DFT results

AlB7P8 in P3m1
functional: PET-OMat-S (machine-learned potential)
lattice thermal conductivity at room temperature, averaged over x, y and z: 106.1 W/(m K)
phonon thermal conductivity perpendicular to the c-axis at room temperature: 108.7 W/(m K)
c-axis component of the lattice thermal conductivity tensor at room temperature: 100.8 W/(m K)
average lattice thermal conductivity of the isotopically pure crystal at room temperature: 108.4 W/(m K)

beta-cristobalite-type GeO2 in I-42d, tetragonal
functional: PET-OMat-S (machine-learned potential)
lattice thermal conductivity at room temperature, averaged over x, y and z: 17.44 W/(m K)
phonon thermal conductivity perpendicular to the c-axis at room temperature: 19.06 W/(m K)
c-axis component of the lattice thermal conductivity tensor at room temperature: 14.19 W/(m K)
average lattice thermal conductivity of the isotopically pure crystal at room temperature: 17.87 W/(m K)
expt.: GeO2 (P42/mnm): thermal conductivity = 52.9 W/(m K) (film, 1100 nm, along c, 300 K, time-domain thermoreflectance)

Na2HgO2 in I4/mmm, tetragonal, -1.5% [100] uniaxial strain
functional: PET-OMAD-S+D3(BJ) (machine-learned potential)
lattice thermal conductivity at room temperature, averaged over x, y and z: 7.527 W/(m K)
phonon thermal conductivity perpendicular to the c-axis at room temperature: 7.005 W/(m K)
c-axis component of the lattice thermal conductivity tensor at room temperature: 8.570 W/(m K)
average lattice thermal conductivity of the isotopically pure crystal at room temperature: 7.578 W/(m K)

RbLiCdTe2 in I-4m2, tetragonal
functional: r²SCAN
lattice thermal conductivity at room temperature, averaged over x, y and z: 0.876 W/(m K)
phonon thermal conductivity perpendicular to the c-axis at room temperature: 1.075 W/(m K)
c-axis component of the lattice thermal conductivity tensor at room temperature: 0.479 W/(m K)
average lattice thermal conductivity of the isotopically pure crystal at room temperature: 0.889 W/(m K)

Ba3In2O6 in I4/mmm, tetragonal
functional: PET-MAD-S 1.6 (machine-learned potential)
lattice thermal conductivity at room temperature, averaged over x, y and z: 2.487 W/(m K)
phonon thermal conductivity perpendicular to the c-axis at room temperature: 2.780 W/(m K)
c-axis component of the lattice thermal conductivity tensor at room temperature: 1.902 W/(m K)
average lattice thermal conductivity of the isotopically pure crystal at room temperature: 2.490 W/(m K)

C in Fd-3m, cubic, -2.4% [111] uniaxial strain
functional: PET-OMat-S (machine-learned potential)
lattice thermal conductivity at room temperature, averaged over x, y and z: 2435 W/(m K)
phonon thermal conductivity perpendicular to the c-axis at room temperature: 2388 W/(m K)
c-axis component of the lattice thermal conductivity tensor at room temperature: 2531 W/(m K)
average lattice thermal conductivity of the isotopically pure crystal at room temperature: 3405 W/(m K)
expt.: unstrained C (Fd-3m): thermal conductivity = 2200 W/(m K) (300 K); unstrained C (diamond, Fd-3m): thermal conductivity = 2000 W/(m K), thermal conductivity = 2000 W/(m K) (293 K)

InO in Immm, orthorhombic
functional: PET-OMat-S (machine-learned potential)
lattice thermal conductivity at room temperature, averaged over x, y and z: 16.80 W/(m K)
average lattice thermal conductivity of the isotopically pure crystal at room temperature: 16.82 W/(m K)

ordered CuGa0.5Al0.5O2 in Pmma, orthorhombic
functional: r²SCAN
remark: doubtful
lattice thermal conductivity at room temperature, averaged over x, y and z: 27.39 W/(m K)
average lattice thermal conductivity of the isotopically pure crystal at room temperature: 27.84 W/(m K)

ordered Na0.5Li0.5CoO2 in R-3m, rhombohedral, 2/2 superlattice
functional: PET-MAD-S 1.6+D3(BJ) (machine-learned potential)
lattice thermal conductivity at room temperature, averaged over x, y and z: 23.85 W/(m K)
phonon thermal conductivity perpendicular to the c-axis at room temperature: 32.94 W/(m K)
c-axis component of the lattice thermal conductivity tensor at room temperature: 5.673 W/(m K)
average lattice thermal conductivity of the isotopically pure crystal at room temperature: 24.12 W/(m K)

TeO3 in R-3c, rhombohedral, -1.5% [0001] uniaxial strain
functional: PET-OMAD-S (machine-learned potential)
lattice thermal conductivity at room temperature, averaged over x, y and z: 44.09 W/(m K)
phonon thermal conductivity perpendicular to the c-axis at room temperature: 38.26 W/(m K)
c-axis component of the lattice thermal conductivity tensor at room temperature: 55.73 W/(m K)
average lattice thermal conductivity of the isotopically pure crystal at room temperature: 45.84 W/(m K)

HfSnO4 in C2/m
functional: PET-OMat-S (machine-learned potential)
lattice thermal conductivity at room temperature, averaged over x, y and z: 13.35 W/(m K)
average lattice thermal conductivity of the isotopically pure crystal at room temperature: 13.47 W/(m K)

LiTiRhPb in F-43m
functional: r²SCAN
lattice thermal conductivity at room temperature, averaged over x, y and z: 6.436 W/(m K)
average lattice thermal conductivity of the isotopically pure crystal at room temperature: 6.485 W/(m K)

chalcopyrite CuInTe2
functional: PET-MAD-S 1.6 (machine-learned potential)
lattice thermal conductivity at room temperature, averaged over x, y and z: 8.653 W/(m K)
phonon thermal conductivity perpendicular to the c-axis at room temperature: 8.658 W/(m K)
c-axis component of the lattice thermal conductivity tensor at room temperature: 8.643 W/(m K)
average lattice thermal conductivity of the isotopically pure crystal at room temperature: 8.778 W/(m K)
expt.: thermal conductivity = 6.2 W/(m K) (295 K), thermal conductivity = 4.9 W/(m K) (chalcopyrite, 300 K), thermal conductivity = 4.8 W/(m K) (300 K, less the electrons' part)

tetragonal rutile SnO2, (110) in-plane biaxial strain of -2%
functional: PET-OMat-S+D3(BJ) (machine-learned potential)
lattice thermal conductivity at room temperature, averaged over x, y and z: 39.70 W/(m K)
phonon thermal conductivity perpendicular to the c-axis at room temperature: 33.13 W/(m K)
c-axis component of the lattice thermal conductivity tensor at room temperature: 52.85 W/(m K)
average lattice thermal conductivity of the isotopically pure crystal at room temperature: 41.90 W/(m K)
expt.: unstrained SnO2 (P42/mnm): thermal conductivity = 0.302 W/(cm K), or 30.2 W/(m K) (ceramic, 310.5 K, 98 wt% SnO2, bulk density 6.56 g/cm3), thermal conductivity = 98 W/(m K) (along c, 300 K); unstrained SnO2 (rutile, P42/mnm): thermal conductivity = 55 W/(m K) (in the basal plane)

ordered Sn0.125Si0.875 in P-4m2, tetragonal
functional: PET-MAD-S 1.6 (machine-learned potential)
lattice thermal conductivity at room temperature, averaged over x, y and z: 43.49 W/(m K)
phonon thermal conductivity perpendicular to the c-axis at room temperature: 52.86 W/(m K)
c-axis component of the lattice thermal conductivity tensor at room temperature: 24.75 W/(m K)
average lattice thermal conductivity of the isotopically pure crystal at room temperature: 47.82 W/(m K)

BeZnS2 in P-4m2, +3% uniaxial strain along [001]
functional: r²SCAN
lattice thermal conductivity at room temperature, averaged over x, y and z: 25.15 W/(m K)
phonon thermal conductivity perpendicular to the c-axis at room temperature: 28.42 W/(m K)
c-axis component of the lattice thermal conductivity tensor at room temperature: 18.61 W/(m K)
average lattice thermal conductivity of the isotopically pure crystal at room temperature: 27.36 W/(m K)